At the PET-OMat-S (machine-learned potential) level, zirconium disilicide (space group I4/mmm) shows an energy relative to the Cmcm structure of 246.5 meV/atom. According to PET-OMAD-S (machine-learned potential), an atomically thin sheet of indium(II) sulfide (remark: without LO-TO splitting) has a top optical phonon of 288 cm⁻¹. According to DFT (PBEsol), fluorite-type PtGa2 (space group Fm-3m) has a density of states within about 0.2 eV of the Fermi level of 0.387 states/eV per atom and a mean Fermi velocity of 10.46 10⁵ m/s. At the DFT-LDA level, SnSi4C3Ge2 (space group R3m) (under 8 GPa pressure) shows a lattice constant a of 3.341 Å, a lattice constant c of 43.59 Å, a density of 4.874 g/cm³ and a mean distance to the nearest neighbour of 1.991 Å. At the DFT (PBEsol) level, Ti2Pt2GeSi (space group R3m) shows a hole mass (harmonic mean over directions) of 0.698 m_e. According to DFT-LDA, HfZr3C2N2 (space group Cm) has an energy of formation of -1.62 eV per atom. According to DFT (PBEsol), EuPbS2 (space group R-3m) (in the unit cell of YbPbS2) has a mean distance to the nearest neighbour of 2.846 Å and a mean distance from the Eu site to its 6 nearest neighbours of 2.819 Å. At the DFT (PBE) level, TaW (space group Cmmm) (-3.6% isotropic strain within the (100) plane) (remark: without LO-TO splitting) shows a top optical phonon of 211 cm⁻¹. At the r2SCAN meta-GGA level, Li (space group Im-3m) shows an elastic constant C44 of 10.68 GPa and a Poisson's ratio (Hill average) of 0.354. Experimentally, it has a C44 of 9.6 GPa (single crystal) and a Poisson's ratio of 0.362. At the DFT (PBEsol) level, FePd2Pt (space group Pmmm) (in the unit cell of FeCo2Pt) shows a net moment of 0.84 μB per atom. At the PBE+D3 level, an atomically thin sheet of AsP (strained -1.5% along both in-plane axes) shows an ionization potential of 4.31 eV. At the r2SCAN meta-GGA level, SnGe (space group I-4m2) shows an energy of formation of 0.28 eV per atom. According to DFT (PBE), an atomically thin sheet of Sb4S3Se3 (remark: doubtful) has an ionization potential of 5.56 eV. According to DFT (PBEsol), rock salt hafnium(III) nitride (under 6 GPa pressure) (remark: without LO-TO splitting) has a top optical phonon of 530 cm⁻¹. At the DFT-LDA level, NbMo7N8 (space group P3m1) shows a density of states within about 0.4 eV of the Fermi level of 0.446 states/eV per atom. According to r2SCAN meta-GGA, TaNbAl6 (space group C2/m) (+1.6% uniaxial strain along [001]) has a longest distance from Ta to its first shell of neighbours of 2.907 Å and a mean transverse strain of -0.252 %. At the DFT (PBEsol) level, wolframite-type indium orthotantalate shows a volume of 12.1 Å³ per atom. In the lab, it shows a volume of 11.98 Å³/atom (diffraction). According to DFT-LDA, RuCo (space group Cmmm) has a net moment of 0.87 μB per atom. According to r2SCAN meta-GGA, In3AlN4 (space group Cm) (+1.5% biaxial strain in the (001) plane) has a lattice constant a of 12.79 Å, a lattice constant b of 3.475 Å, a lattice constant c of 5.917 Å, a density of 6.149 g/cm³, a mean distance to the nearest neighbour of 2.032 Å and a shortest distance from N to its first shell of neighbours of 1.921 Å. According to revPBE, InGa5N6 (space group Cm) has a mean electron mass of 0.15 electron masses. At the DFT-LDA level, Ca3ZnO4 (space group Pm-3m) shows a volume of 12.3 Å³ per atom. According to DFT (PBE), Pt2S2SeTe (space group P3m1) (remark: doubtful) has a density of states within about 0.4 eV of the Fermi level of 0.595 states/eV per atom. At the PBE+D3(BJ) level, W3VS8 (space group Pmm2) (uniaxial strain ε = +0.8% along [100]) shows a lattice constant a of 3.177 Å, a lattice constant b of 11.91 Å, a lattice constant c of 5.455 Å, a density of 6.913 g/cm³, a mean distance to the nearest neighbour of 2.381 Å and a shortest distance from V to its first shell of neighbours of 2.347 Å. According to PET-OMAD-S+D3(BJ) (machine-learned potential), zinc blende cadmium(II) telluride (space group F-43m) has a volume of 33.0 Å³ per atom. Measurements on CdTe (F-43m) find a volume of 34.01 Å³/atom (diffraction).